Simulation summary

Calculations on Au3Ca2Ga4Ni in P-4m2, tetragonal with hybrid DFT (HSE06) yield a calculated band gap of 0.0 eV.
Calculations on MgZn5S4Te2 in R3 with SCAN yield a calculated band gap of 1.9 eV.
With DFT (LDA), we obtain for Ba2BiLi2Sb in P-6m2, hexagonal (+4.5% shear strain between [0001] and [11-20]) a calculated band gap of 0.5 eV.
Calculations on C12H16NiO2S8 in P-1 (at 4 GPa) with evGW0@r²SCAN yield a calculated band gap of 1.6 eV.
With SCAN0, we obtain for BaCs2F2SrTe2 in P4mm, tetragonal a calculated band gap of 2.7 eV.
With DD-PBE0, we obtain for orthorhombic lead zirconate (+2% biaxial strain in the (001) plane) a calculated band gap of 4.1 eV.
With r²SCAN+D3(BJ)-ATM, we obtain for O6SnTa2 in C2/c, monoclinic a calculated band gap of 2.4 eV.
Calculations on Na2Li2TiS2O2 in C2/m (at 4 GPa) with DFT (r2SCAN) yield a calculated band gap of 0.3 eV.
With DFT-PBEsol, we obtain for Al3Ge2La2LuNi in Amm2, orthorhombic (+1% uniaxial strain along [010]) a calculated band gap of 0.0 eV.
Calculations on Cu3Au-type InNi3 (spins alternating (111) planes) with TM yield a calculated band gap of 0.0 eV. Measurements on InNi3 (P63/mmc) find a band gap of 0 eV (a metal, no gap).
With PBEsol+D3, we obtain for Mg2CdZnO4 in Pm (+1.6% uniaxial strain along [100], other dimensions held) a calculated band gap of 1.4 eV.
With r²SCAN+D3(BJ), we obtain for hafnium triselenide (HfSe3) in P21/m, monoclinic (-1.5% uniaxial strain along [010]) a calculated band gap of 0.4 eV. When unstrained HfSe3 (ZrSe3 type, P21/m) is measured, the optical gap is 1.02 eV (diffuse reflectance spectroscopy).
Calculations on Pt2SSe5Sn in P3m1, trigonal with HSE06+D3(BJ) yield a calculated band gap of 0.0 eV.
With HISS, we obtain for Sc3Cu4 in I4/mmm a calculated band gap of 0.0 eV.
With PBE0-1/3, we obtain for Au4S4Zr in I-42m, tetragonal a calculated band gap of 2.0 eV.
Calculations on In5C3N in P63mc (+1.5% biaxial strain in the (10-10) plane) with r²SCAN+rVV10 yield a calculated band gap of 0.0 eV.
With hybrid DFT (HSE06), we obtain for ClNaO2 in C2/c, monoclinic a calculated band gap of 4.3 eV.
With MS1, we obtain for BaScAuSe3 in P21/m a calculated band gap of 0.3 eV.
With DFT-PBEsol, we obtain for MgNi2Ru6Sc3 in R3m, rhombohedral a calculated band gap of 0.0 eV.
With vdW-DF2, we obtain for BiZn in Pmma, orthorhombic a calculated band gap of 0.0 eV.
Calculations on AlN6Sc4Y in P3m1, trigonal with TPSSh yield a calculated band gap of 0.8 eV.
With TM, we obtain for B4BaNb in P6/mmm, hexagonal (on the lattice of CaNbB4) a calculated band gap of 0.0 eV.
Calculations on B2GaN2P in P3m1, trigonal with MN15 yield a calculated band gap of 3.0 eV.
With B1WC, we obtain for Hf2S2SeTe in Cm, monoclinic (Cm order with 50% unlike pairs) (remark: doubtful: a label or description may not fit the structure that was computed) a calculated band gap of 0.7 eV.